DFT results

| Compound | Space group | Case | Method | Remark | Result | lab value |
|---|---|---|---|---|---|---|
| ReWO₆ | - | freestanding sheet, -0.5% in-plane biaxial strain | PET-OMAD-S (machine-learned potential) | - | strain-induced change in total energy 0.916 meV atom⁻¹; average in-plane stress σ2D (+ tensile, − compressive) -1.695 N/m | - |
| GaInSb₂ | P3m1 | -1% (0001) biaxial strain | CHGNet 0.3.0 (machine-learned potential) | - | V/N 33 Å³/atom | - |
| NbTaN₂ | P6̄m2 | at 3 GPa | r²SCAN+rVV10 | - | V/N 11 Å³/atom | - |
| MnTiMg₂O₆ | P4/mmm | - | LDA | not the ground state; doubtful | D(E) averaged from about 0.2 eV below to about 0.2 eV above EF 0.095 states/eV per atom; spin polarization near the Fermi level 69.56 % | - |
| stishovite (silicon(IV) oxide) | P4₂/mnm | - | r²SCAN | - | elastic stiffness c33 766.3 GPa; elastic stiffness c44 257.0 GPa; νH 0.206; longitudinal sound speed in the polycrystalline material 11.98 km/s; transverse wave speed cT in a polycrystalline solid 7.285 km/s; Debye temperature derived from elastic moduli 1209 K | C33 776 GPa (stishovite (rutile structure), 298 K), C44 252 GPa (stishovite (rutile structure), 298 K), Poisson's ratio 0.217 (stishovite), longitudinal speed of sound 11.9 km/s (stishovite), transverse speed of sound 7.16 km/s (stishovite, 300 K), Debye temperature 1217 K (stishovite, 298 K, from elastic constants, from room-temperature elastic moduli) |
| CaFe₂O₄ (monocalcium ferrite) | Cmcm | - | PBEsol | - | magnetic moment per atom 1.0 μ_B/atom | - |
| Nb₂Zr₂HfN₅ | Cm | - | PBEsol | - | cell length a 10.49 Å; lattice parameter b 3.156 Å; unit cell dimension c 7.793 Å; ρ_calc 9.141 g/cm³; mean nearest-neighbor separation 2.191 Å; ∠(a, c) of the conventional cell 119.7 ° | - |
| ZrNiSi2 | Pmc21 | +1.5% biaxial strain in the (100) plane, other dimensions held | r²SCAN | - | mean nearest-neighbor separation 2.465 Å; shortest center-to-vertex distance in the Zr coordination polyhedron 2.767 Å; first-shell Zr bond distance (max.) 3.138 Å | - |
| CoPdOS | R3m | uniaxial strain ε = +2.4% along [0001] | PBE | - | strain-induced change in total energy 8.427 meV atom⁻¹; uniaxial stress σ (positive in tension) 8.072 GPa | - |
| B2 CoFe | Pm-3m | - | r²SCAN | doubtful: it includes the strain energy of another functional's geometry | heat of formation -0.2 eV/atom | - |
| CaGeSi | R3m | - | PET-OMAD-S (machine-learned potential) | - | heat of formation -0.5 eV/atom | - |
| Ga3AsSb2 | I-4m2 | +3% biaxial strain in the (001) plane | MACE-MPA-0 (machine-learned potential) | - | strain-induced change in total energy 9.880 meV atom⁻¹; ⟨σ∥⟩ (tension positive) 1.858 GPa | - |
| Mg₃SSe₂ | P3m1 | - | PBEsol | - | calculated Eg 2.6 eV | - |
| ThCr2Si2-type Ru₂BaAs₂ | I4/mmm | -2.25% (001) biaxial strain | PBEsol | - | D(E) averaged from about 0.2 eV below to about 0.2 eV above EF 0.438 states/eV per atom | - |
| GaHf | P6̄m2 | in the HfZr lattice | vdW-DF-cx | - | D(E) averaged from about 0.2 eV below to about 0.2 eV above EF 1.114 states/eV per atom; mean magnitude of the group velocity on the Fermi surface 3.724 10⁵ m/s | - |
| B3P2N | Cmc21 | - | SevenNet-l3i5 (machine-learned potential) | doubtful: it relaxed to a cell whose proportions differ from the given one's by over 8% | V/N 10 Å³/atom | - |
| ScGaO₃ | P3m1 | - | MACE-MPA-0+D3(BJ) (machine-learned potential) | - | minimum optical phonon frequency ω_min at the Γ point (imaginary modes negative) 96.14 cm^-1 | - |
| GaInPSb | Pmm2 | -1.6% (001) biaxial strain | PBE | without LO-TO splitting | highest Γ-point phonon frequency 296 cm^-1 | - |
| Sn₅Ge₃O₈ | Imm2 | - | rVV10 | - | me* 0.31 m_e | - |
| L12 TiCo3 | Pm-3m | - | PBE | without LO-TO splitting | highest Γ-point phonon frequency 283 cm^-1 | - |
| GaInO₃ | P6₃/mmc | - | PBE0 | - | calculated Eg 3.6 eV | GaInO3 (β-Ga2O3 type, C2/m): band gap 3.3 eV (approximate) |
| rock-salt stannous sulfide | Fm3̄m | - | mBJ+SOC | doubtful: the gap is so narrow that the bands may be crossed or inverted | calculated lowest direct bandgap 0.148 eV | SnS (orthorhombic layered, Pnma): smallest direct gap 1.33 eV (single crystal, 300 K, spectroscopic ellipsometry) |
| VMoTiN₃ | Imm2 | - | MACE-MPA-0 (machine-learned potential) | - | V/N 9 Å³/atom | - |
| rutile-type cobaltous fluoride | - | - | PBE | - | V/N 12 Å³/atom | volume 11.68 Å³/atom (293 K, diffraction) |
| Al₃As₂Sb | P3m1 | +0.5% (0001) biaxial strain | LDA | - | calculated Eg 0.4 eV | - |
| MnMoO₄ (manganese(II) molybdate) | Cmmm | +1% (010) biaxial strain | LDA | - | V/N 10 Å³/atom | unstrained MnMoO4 (C2/m): volume 14.23 Å³/atom (diffraction) |
| MoFeAs₂ | Pmn2₁ | -3% (100) biaxial strain | PBE | - | D(E) averaged from about 0.2 eV below to about 0.2 eV above EF 0.561 states/eV per atom; spin polarization near the Fermi level -62.41 %; largest local magnetic moment (spin contribution) 1.875 μ_B; strain-induced change in total energy 22.72 meV atom⁻¹; ⟨σ∥⟩ (tension positive) -7.852 GPa | - |
| BaSrTi₂O₆ (BST 50/50) | Amm2 | uniaxial strain ε = -1.5% along [001] | PBEsol | - | minimum optical phonon frequency ω_min at the Γ point (imaginary modes negative) -126.4 cm^-1; mean electronic dielectric constant ε∞ 6.366; direction-averaged n(0) 2.523 | Ba0.5Sr0.5TiO3 (alloy, Pm-3m): electronic permittivity 5.48 (298 K, square of refractive index, film deposited at 50% OMR, refractive index squared), refractive index 1.97 (film, at 800 nm) |
| wurtzite cadmium monosulfide | - | - | PET-MAD-S 1.6 (machine-learned potential) | - | polycrystalline shear modulus in the Voigt-Reuss-Hill approximation 14.89 GPa; Hill-averaged Young's modulus 41.32 GPa; elastic stiffness c11 83.55 GPa; elastic stiffness c12 54.67 GPa; elastic stiffness c13 46.12 GPa; elastic stiffness c33 90.25 GPa | shear modulus 15 GPa (hexagonal, polycrystal, 293 K), Young's modulus 45 GPa, C11 84.31 GPa (hexagonal, single crystal, 298 K), C12 52.08 GPa (wurtzite, single crystal, 300 K, adiabatic), C13 47.3 GPa (greenockite, single crystal, 298 K), C33 93.8 GPa (hexagonal, class 6mm) |
| TaVO₄ | Cmmm | uniaxial strain ε = +2.4% along [001] | PBE | - | cell length a 6.562 Å; lattice parameter b 6.683 Å; unit cell dimension c 3.109 Å; ρ_calc 7.208 g/cm³; mean nearest-neighbor separation 2.006 Å; shortest center-to-vertex distance in the V coordination polyhedron 2.021 Å | - |
| Cd₂Pt₂NiCr | R3m | - | PBE | not the ground state | V/N 20 Å³/atom | - |
| Zn2STe | R3m | -0.8% biaxial strain in the (0001) plane | PET-OMAD-S (machine-learned potential) | - | minimum optical phonon frequency ω_min at the Γ point (imaginary modes negative) 50.19 cm^-1 | - |